Na6BiSbO8 in P2 by SevenNet-0 (machine-learned potential) => Voigt–Reuss–Hill shear modulus 36.74 GPa, VRH Young's modulus 92.37 GPa
ordered Ga0.75Al0.25As in Amm2 by DFT (PBE) => distance from Ga to its farthest first-shell neighbor 2.499 angstrom
PbC3O8 in Immm by DFT (PBEsol) (remark: doubtful) => density of states N(E) averaged over approximately EF ± 0.4 eV 0.314 states/eV per atom
NiPS3 (nickel phosphorus trisulfide) in C2/m, +1% [100] uniaxial strain by MACE-MPA-0+D3(BJ) (machine-learned potential) => volume per atom 18 Å^3/atom
ordered KTa0.5Nb0.5O3 in P4mm, (001) in-plane biaxial strain of -1.6% by DFT (PBE) (remark: doubtful) => directionally averaged hole effective mass (harmonic mean) 1.570 m₀
intermetallic WCu in R-3m, (0001) in-plane biaxial strain of -0.75% by EAM (force field) => volume per atom 15 Å^3/atom
CdCl2-type nickel chloride in R-3m by r2SCAN+rVV10 => calculated energy band gap 2.1 eV [experiment: band gap 4.7 eV (single crystal, 100 K, photoconductivity)]
ordered SrHf0.5Zr0.5N2 in C2/m by revPBE => enthalpy of formation -1.5 eV per atom
LiIn in Fd-3m by r2SCAN meta-GGA => enthalpy of formation -0.4 eV per atom
GaAlO3 (gallium aluminum oxide) in R3, +3% biaxial strain in (0001), no Poisson relaxation by DFT (PBEsol) => electron effective mass 0.30 m₀
Cd2Hg2STe3 in Pm by PW91 => enthalpy of formation -0.3 eV per atom
CsAgO (cesium silver oxide) in I4/mmm, (001) in-plane biaxial strain of -2% by PET-MAD-S 1.6 (machine-learned potential) => volume per atom 26 Å^3/atom [experiment: unstrained CsAgO (I4/mmm): volume 26.96 Å³/atom (diffraction)]
ordered In0.5Ga0.5S0.25Se0.75 in P3m1 by HSE06 hybrid DFT => calculated direct gap Eg,dir 1.398 eV
Pd3Nb2S8 (palladium niobium sulfide) in Pbam, using the Pd3Nb2Se8 cell parameters by DFT (PBE) => mean nearest-neighbour (NN) spacing 2.382 angstrom, average S-site bond length (first coordination sphere) 2.468 angstrom
Mg2WB6 (magnesium tungsten boride) in P6/mmm, (0001) in-plane biaxial strain of -1% by PET-OMat-S (machine-learned potential) => E_strained − E_unstrained 3.455 meV/atom, half-trace of the in-plane stress tensor (compression negative) -5.983 GPa
Mg3Ga2O5Cl2 in I4/mmm by PBE+D3(BJ) => density 3.764 g cm⁻³, mean nearest-neighbour (NN) spacing 2.140 angstrom, unit-cell parameter a 3.719 angstrom, unit-cell edge length c 23.17 angstrom, average Mg-site bond length (first coordination sphere) 2.555 angstrom
ZnAl2O4 spinel in Fd-3m, -0.8% uniaxial strain along [001] by MACE-MPA-0 (machine-learned potential) => E_strained − E_unstrained 0.339 meV/atom, uniaxial stress (tension positive) -1.379 GPa
TiCrCN in R3m by DFT (PBE) (remark: not the ground state) => volume per atom 9 Å^3/atom
ordered Ga0.5Al0.5P in R3m, using the GaAlAs2 cell parameters by r2SCAN meta-GGA => bulk modulus B 52 GPa
ordered Zr0.5Ti0.5Ge in Pmma, (001) in-plane biaxial strain of +1% by SCAN => density of states N(E) averaged over approximately EF ± 0.4 eV 0.476 states/eV per atom
CaFCl in P4/nmm, (001) in-plane biaxial strain of -0.75% by r2SCAN+D3(BJ) => electron effective mass 0.64 m₀
ordered Cd0.5Zn0.5S0.5Se0.5 in P3m1, -2.4% [0001] uniaxial strain by Stillinger-Weber (force field) => E_strained − E_unstrained 4.453 meV/atom, uniaxial stress (tension positive) -2.516 GPa
cubic GeTe in Fm-3m by RPBE => volume per atom 29 Å^3/atom [experiment: volume 27.16 Å³/atom (diffraction)]
tetragonal perovskite barium titanate by r2SCAN meta-GGA => lowest zone-centre optic mode frequency (negative when imaginary) -127.6 cm-1, average ε∞ 5.460, orientationally averaged refractive index in the long-wavelength limit 2.337, signed birefringence (nε − nω) -0.152 [experiment: electronic permittivity 5.8 (square of refractive index), refractive index 2.4 (average), size of the birefringence 0.056 (single crystal, at 546 nm, 298 K)]